Simulation summary

NiO [Fm3̄m], start: HSE06 / G₀W₀@HSE06 / band gap by G0W0 from HSE06: 5.00 eV / least direct gap within one spin by G0W0 from HSE06: 5.38 eV / splitting of the conduction edge between the spins by G0W0 from HSE06: 0.00 eV / splitting of the valence edge between the spins by G0W0 from HSE06: 0.00 eV [measured: band gap 4.3 eV (rocksalt (cubic))]
Mg₂SrTeO₆ [C2/m] / r2SCAN / volume: 14 Å³ per atom
OsRuW [Ama2], (113) surface plane / r2SCAN / surface energy: 3.1 J/m²
Zn₂AgTlAs₂Se₄S₂ [I222] / r2SCAN / cohesive energy: 2.92 eV/atom
CuCmO₂ [P6₃/mmc], temperature: 300, grain: 50 / Boltzmann equation in the hybrid HSE06 (remark: without scattering by spins) / mean lattice thermal conductivity at 300 K by the Boltzmann equation in HSE06: 13.76 W/(m K) / lattice thermal conductivity in its worst direction at 300 K by the Boltzmann equation in HSE06: 12.86 W/(m K) / ratio of the best direction's lattice thermal conductivity to the worst's at 300 K by the Boltzmann equation in HSE06: 1.21 / mean lattice thermal conductivity in HSE06 at 300 K in grains of 50 nm: 4.6 W/(m K)
Cu₁₀SrO₆ [Pnna] / r²SCAN+U / bulk modulus: 74 GPa
2H delafossite FeCuO₂ / r²SCAN+U / bulk modulus: 161 GPa [measured: FeCuO2 (delafossite, R-3m): bulk modulus 156 GPa (powder, 3rd-order Birch-Murnaghan fit, high-pressure XRD)]
GeAs₂ [Pmc2₁] / r2SCAN / net moment: 0.0 μB per atom
Li2CuSi [F-43m], spin-orbit: if heavy / anisotropic Eliashberg theory in r²SCAN / superconducting temperature by anisotropic Eliashberg theory in r2SCAN, with any correction for spin-orbit coupling: 0.0 K
NpHgO₄ [Cmmm] / r²SCAN+U / shear modulus: 25 GPa / Young's modulus: 68 GPa
KCu2Se2 [I4/mmm], (103) surface / r²SCAN+rVV10 / work function: 4.6 eV
ZnCuYAs₂ [P3m1] / r2SCAN / shear modulus: 36 GPa / Young's modulus: 94 GPa
low-temperature 2H-MnBaO₃, (213̄0) surface plane / r2SCAN / surface energy: 0.8 J/m²
rock-salt LuTe / r2SCAN / volume: 27 Å³ per atom [measured: volume 26.48 Å³/atom (diffraction)]
ordered Sn₀.₁₂₅Ge₀.₈₇₅Te [R3m] / r²SCAN+rVV10 / volume: 28 Å³ per atom
Ti₃Mg₂O₈ [P1] / PBE0 / static permittivity: 30
Ti₃PdO₇ [P2₁/m], (010) surface plane / r2SCAN / surface energy: 0.6 J/m²
Ta₅Ba₃O₁₅ [P4/mbm] / r2SCAN / shear modulus: 108 GPa / Young's modulus: 273 GPa
VTi₂Mg₆O₅N₄ [P2/c] / r2SCAN / net moment: 0.0 μB per atom
ordered Sr₁.₅Ca₁.₅Sn₀.₅Ge₀.₅S₄ [R3m] / r²SCAN+rVV10 / bulk modulus: 51 GPa
Gd₂Ba₆Te₃O₁₈ [R3̄m] / r2SCAN / shear modulus: 57 GPa / Young's modulus: 147 GPa
Sn₂PbTeSe₂ [Pnma] / r²SCAN+rVV10 / bulk modulus: 27 GPa
MgF2 [Pa-3] / r2SCAN / shear modulus: 63 GPa / Young's modulus: 160 GPa [measured: MgF2 (P42/mnm): shear modulus 53.9 GPa, Young's modulus 114 GPa (polycrystal)]
Bi₂CaBa₂ [Pnma] / G₀W₀@r²SCAN (with r²SCAN's spin-orbit coupling added) / calculated least direct gap by G0W0 with spin-orbit coupling: 0.63 eV / calculated excess of the least direct gap over the band gap by G0W0 with spin-orbit coupling: 0.00 eV
Nb₂MgN₃ [P6₃/mcm] / PBEsol / net moment: 0.0 μB per atom
IrBaO₃ [C2/c] / Meep, on r²SCAN / contrast of the mask's dense lines: 100 % / mask's difference in best focus between two pitches: 11.2 nm
NH₄Zn₄RhZr₃F₂₄ [P1], (001) surface plane / r²SCAN+rVV10 / surface energy: 0.4 J/m²
ZnAg₂SiO₄ [I4̄] / r2SCAN (remark: or more) / electrons' distance to the next band at their edge: 5.00 eV
ThInY₂N₂ [P6₃/mmc], (101̄2) surface plane / PBEsol / work function: 2.8 eV
Zr₃GeN [Cmcm], spin-orbit: if heavy / phonons alone in r²SCAN, at 300 K / phonon-limited resistivity at 300 K in r2SCAN, with any correction for spin-orbit coupling: 36.78 μΩ cm / mean free path of electrons at 300 K in r2SCAN, with any correction for spin-orbit coupling: 5.6 nm
La4Hf3O12 [R-3], temperature: 300 / HSE06 / lattice thermal conductivity along c at 300 K by the Boltzmann equation in HSE06: 2.09 W/(m K)
PdYGeSi [Cmcm], (001) surface plane / r²SCAN+rVV10 / work function: 4.1 eV